Simulation summary

With PBEsol, we obtain for Si2C5 [Pna21] a volume of 15.8 Å³/atom. With r2SCAN+rVV10, we obtain for PdRa6Te3 [P-3m1, No. 164] a volume of 51.5 Å³/atom. With r²SCAN, we obtain for BeV3N [Cmcm, No. 63] a volume of 10.4 Å³/atom. Calculations on C11H10BN2F3 [P1, No. 1] with r2SCAN+rVV10 yield a volume of 9.9 Å³/atom. Calculations on BiTl [P4/mmm, No. 123] with r2SCAN+rVV10 yield a volume of 30.9 Å³/atom. With r²SCAN, we obtain for orthorhombic copper germanate a volume of 12.2 Å³/atom. As measured, it has a volume of 11.95 Å³/atom (diffraction). Calculations on BiSe (bismuth monoselenide) [R-3m, No. 166] with HSE06+D3 yield a volume of 26.1 Å³/atom. As measured, BiSe (Fm-3m) has a volume of 26.87 Å³/atom (diffraction). Calculations on PdCuCl4 [Pbam, No. 55] with r2SCAN+rVV10 yield a volume of 22.3 Å³/atom. With r²SCAN, we obtain for MnCoAl2 [I4/mmm] a volume of 12.5 Å³/atom. Calculations on Cs2LiBiO3 [P213] with HSE06 yield a volume of 25.6 Å³/atom. With rev-vdW-DF2, we obtain for BiPm2I2 [R-3m, No. 166] a volume of 36.8 Å³/atom. With r2SCAN+rVV10, we obtain for SnGa2ZnAs4 [I-4, No. 82] a volume of 23.7 Å³/atom. Calculations on γ-MnS [P63mc] with r²SCAN yield a volume of 21.4 Å³/atom. Experiment gives MnS (F-43m) a volume of 21.95 Å³/atom (diffraction). Calculations on NiTh2C2 [I4/mmm, No. 139] with r²SCAN yield a volume of 17.5 Å³/atom. Calculations on cadmium germanium phosphide chalcopyrite with HSE06 yield a volume of 22.5 Å³/atom. When it is measured, the volume is 22.15 Å³/atom (diffraction). Calculations on Al2Ag2Se3S [C2, No. 5] with r²SCAN yield a volume of 23.7 Å³/atom. Calculations on Sn3AgPt2Th2Tm [Imm2, No. 44] with r2SCAN+rVV10 yield a volume of 25.3 Å³/atom. Calculations on L12 Co3Ta with r²SCAN yield a volume of 11.8 Å³/atom. In the lab, it shows a volume of 12.36 Å³/atom (diffraction). Calculations on alpha-sodium molybdate with r²SCAN yield a volume of 13.3 Å³/atom. When it is measured, the volume is 13.50 Å³/atom (298 K, diffraction). Calculations on Al2Ba3Ge4 [C2/m, No. 12] with r²SCAN yield a volume of 28.3 Å³/atom. Calculations on V3Sr4C3Cl4F4 [Cmcm, No. 63] with r²SCAN yield a volume of 16.6 Å³/atom. Calculations on Th11Cr3Lu6O40 [P-42m, No. 111] with r²SCAN yield a volume of 13.8 Å³/atom. With r²SCAN, we obtain for Sn3Pb2Ba8Sb3O24 [Pm-3m, No. 221] a volume of 15.0 Å³/atom. Calculations on Sc2PS [P4/mmm] with r²SCAN yield a volume of 18.2 Å³/atom. Calculations on CaNb2O4 [Pbcm] with HSE06 yield a volume of 12.5 Å³/atom. As measured, it has a volume of 12.55 Å³/atom (diffraction). Calculations on Ru2SrAs2 [I4/mmm, No. 139] with r²SCAN yield a volume of 19.9 Å³/atom. With r2SCAN+rVV10, we obtain for ordered GaSb0.5As0.5 [Pmn21, No. 31] a volume of 25.4 Å³/atom. Calculations on Bi3Co2NbO9 [Pc] with r2SCAN+U yield a volume of 12.9 Å³/atom. With r²SCAN, we obtain for SnAlNb12Sb2 [Fm-3, No. 202] a volume of 18.3 Å³/atom. Calculations on NOB2F7 [P1, No. 1] with r2SCAN+rVV10 yield a volume of 12.0 Å³/atom. With r2SCAN+rVV10, we obtain for WSeS (tungsten sulfoselenide) [Pm, No. 6] a volume of 19.8 Å³/atom. Calculations on SrTeO3 (strontium tellurite) [P21/c, No. 14] with HSE06 yield a volume of 17.3 Å³/atom. When SrTeO3 (C2) is measured, the volume is 17.89 Å³/atom (295 K, diffraction).